Simulation summary

Q: What does HSEsol give for InAsS4 [I-4]?
A: The magnetic moment per atom is 0.0 μB per atom.

Task: estimate the r²SCAN+rVV10 result for CdGa4Sb4S [Cm].
Answer: shear modulus 30 GPa and Young's modulus 77 GPa

Task: estimate the HSE06 result for Sc2S3 [Fddd].
Answer: calculated bandgap 2.0 eV
As measured, it has a band gap of 2.53 eV (powder, diffuse reflection spectroscopy).

Task: estimate the r²SCAN result for alpha-ZnP2O6.
Answer: heat of formation -2.2 eV/atom
In the lab, ZnP2O6 (phase not stated) shows a formation enthalpy of -497.9 kcal/mol (single crystal, 298.15 K).